DFT results

| Formula | Space group | System | Theory | Remark | Result | expt. |
|---|---|---|---|---|---|---|
| L12 MnPt3 | Pm-3m | Li_{Mn}, sublattice concentration 1/8 | DFT (r2SCAN) | - | electronic density of states near the Fermi level (within about 0.4 eV) 0.712 states/eV per atom; electron spin polarization in an energy window around E_F 14.20 %; net spin magnetic moment per cell 31.89 μB; largest on-site spin moment 4.147 μB | - |
| Mg3Y3PtPd2 | P-62m | - | DFT (PBEsol) | - | electronic density of states near the Fermi level (within about 0.2 eV) 0.746 states/eV per atom; G_H 23.97 GPa; Hill-averaged Young's modulus 65.50 GPa; single-crystal elastic constant C11 111.4 GPa; single-crystal elastic constant C12 64.28 GPa; single-crystal elastic constant C13 71.14 GPa | - |
| Fe2PtPdNi2 | P4/mmm | (101) surface plane, 7.7 Å thick | hybrid DFT (HSE06) | - | theoretical E_g 0.00 eV | - |
| Fe5PtPdNi3 | P4mm | (110) surface plane, 5.5 Å thick | DFT (r2SCAN) | - | electronic density of states near the Fermi level (within about 0.2 eV) 0.843 states/eV per atom; largest on-site spin moment 3.343 μB | - |
| rhenium dioxytrifluoride (ReO2F3) | P21/c | Cl_{O} (site 2 of 2), sublattice concentration 1/16 | r2SCAN+rVV10 | - | lattice parameter a 5.437 angstrom; cell length b 4.895 angstrom; lattice constant c 12.46 angstrom; d_avg (doped site to nearest atom) 2.204 angstrom; volumetric strain based on volume per atom 4.190 % | - |
| demicheleite-(Cl) (BiSCl) | Pnma | - | rev-vdW-DF2 | - | lattice parameter a 7.798 angstrom; cell length b 3.997 angstrom; lattice constant c 9.884 angstrom | a = 7.751, b = 3.995, c = 9.992 Å (diffraction, on the paper's own axes) |
| Hf4FeZn | P4/mmm | - | DFT (r2SCAN) | doubtful: a missing or small moment may come from starting with too little spin, or none | electronic density of states near the Fermi level (within about 0.4 eV) 0.679 states/eV per atom; G_H 65.59 GPa; Hill-averaged Young's modulus 168.4 GPa; single-crystal elastic constant C11 239.2 GPa; single-crystal elastic constant C12 61.43 GPa; single-crystal elastic constant C13 98.69 GPa | - |
| Ti4Ir3 | P63/m | (0001) surface plane, 11.0 Å thick | DFT (PBEsol) | - | workfunction 4.36 eV | - |
| AgCu4AuSn2 | Amm2 | Zn_{Ag}, sublattice concentration 1/4 | DFT (PBEsol) | - | substitutional energy -0.11 eV | - |
| Mg2Cd2Zn2Se5S | C2 | - | DFT (LDA) | - | directionally averaged hole effective mass (harmonic mean) 0.324 m₀; alloy formation enthalpy from the Imm2 parent compounds MgCdZnS3 and MgCdZnSe3 0.252 meV per atom | - |
| Mg14ZnSi | P-6m2 | neutral V_{Mg} (next to 10 Mg and 2 Zn), supercell of 32 atoms | HISS | - | electronic density of states near the Fermi level (within about 0.4 eV) 0.329 states/eV per atom | - |
| BiTaO4 | P-1 | Ru substituting for Bi (site 2 of 2), 1 in 4 | hybrid DFT (HSE06) | - | substitutional energy 2.21 eV | - |
| ordered Y3In0.75Al0.25 | P4/mmm | neutral V_{Y} (site 1 of 5), 32-atom cell, μ_i = μ_i(pure element) | DFT (r2SCAN) | - | ΔE_f 1.17 eV | - |
| Sr4Zn | I4/mmm | - | r2SCAN+SOC | - | electronic density of states near the Fermi level (within about 0.4 eV) 1.038 states/eV per atom | - |
| SrZrPdTe3 | P21/m | - | PET-OMAD-S+D3(BJ) (machine-learned potential) | - | formation energy per atom -1.08 eV/atom | - |
| SrNbO3 | R-3c | - | DFT (PBEsol) | - | electronic density of states near the Fermi level (within about 0.2 eV) 0.264 states/eV per atom | - |
| Ca2Ir2Ni | Immm | (100) surface, 6.5 Å film | PET-OMat-S (machine-learned potential) | - | surface energy γ 1.20 J m⁻² | - |
| Zr2ZnC | - | (001) thin film, thickness ≈ 9 Å, indices referred to the ordered cell | SG4 | - | workfunction 3.71 eV | - |
| Ag2AlTe3 | Cc | (010) surface plane, 13.3 Å thick | PET-OMat-S (machine-learned potential) | - | surface energy γ 0.29 J m⁻² | - |
| Pt12AuSb3 | P4/mmm | - | DFT (LDA) | - | electronic density of states near the Fermi level (within about 0.4 eV) 0.568 states/eV per atom | - |
| rutile tin(IV) oxide | P42/mnm | Ag_{Sn}, sublattice concentration 1/8 | DFT (r2SCAN) | doubtful | net spin magnetic moment per cell 0.500 μB; largest on-site spin moment 0.177 μB | - |
| Cd2BiAsO6 | Cmc21 | - | GW (G0W0@r2SCAN) | - | theoretical largest E_g near the Fermi energy 3.843 eV; theoretical HOMO-LUMO gap 3.843 eV | - |
| Cs3H2F | I4/mmm | (100) surface plane, 8.7 Å thick | PET-MAD-S 1.6 (machine-learned potential) | - | surface energy γ 0.23 J m⁻² | - |
| Zr3W2 | Fmmm | - | PET-MAD-S 1.6 (machine-learned potential) | - | V/N 19.9 A^3/atom | - |
| RuTlF6 | R-3m | (11-20) surface, 11.6 Å film | DFT (PBEsol) | - | largest on-site spin moment 1.708 μB | - |
| 2H-AgNiO2 | P63/mmc | - | hybrid DFT (HSE06) | doubtful: the cell's symmetry or starting geometry may have kept it from a lower structure | largest on-site spin moment 1.210 μB | AgNiO2 (2H delafossite, charge-ordered tripled cell, P6322): ordered moment 1.552 μB (for Ni, 4 K, neutron powder diffraction) |
| SnTeS4 | P2/m | two-dimensional crystal, layer number N = 1 | PET-OMat-S+D3(BJ) (machine-learned potential) | - | cleaving energy 0.32 J m⁻² | - |
| Hf5Ga | Cmmm | Pb_{Ga}, sublattice concentration 1/6 | mBEEF | - | electronic density of states near the Fermi level (within about 0.4 eV) 1.010 states/eV per atom | - |
| ordered LiBr0.5I0.5 | I-42d | (110) surface plane, 10.7 Å thick | hybrid DFT (HSE06) | - | surface energy γ 0.14 J m⁻² | - |
| cesium calcium tribromide (CsCaBr3) | Cmcm | (100) surface plane, 8.6 Å thick | r2SCAN+D3(BJ)+SOC | doubtful: it includes the strain energy of another functional's geometry | surface energy γ 0.38 J m⁻² | - |
| Ta2MoPd | P4/mmm | - | DFT (r2SCAN) | - | formation energy per atom -0.20 eV/atom | - |
| Ga2Ge2O7 | P21/c | (010) surface plane, 4.9 Å thick | DFT (LDA) | - | E_vac − E_CBM 5.94 eV | - |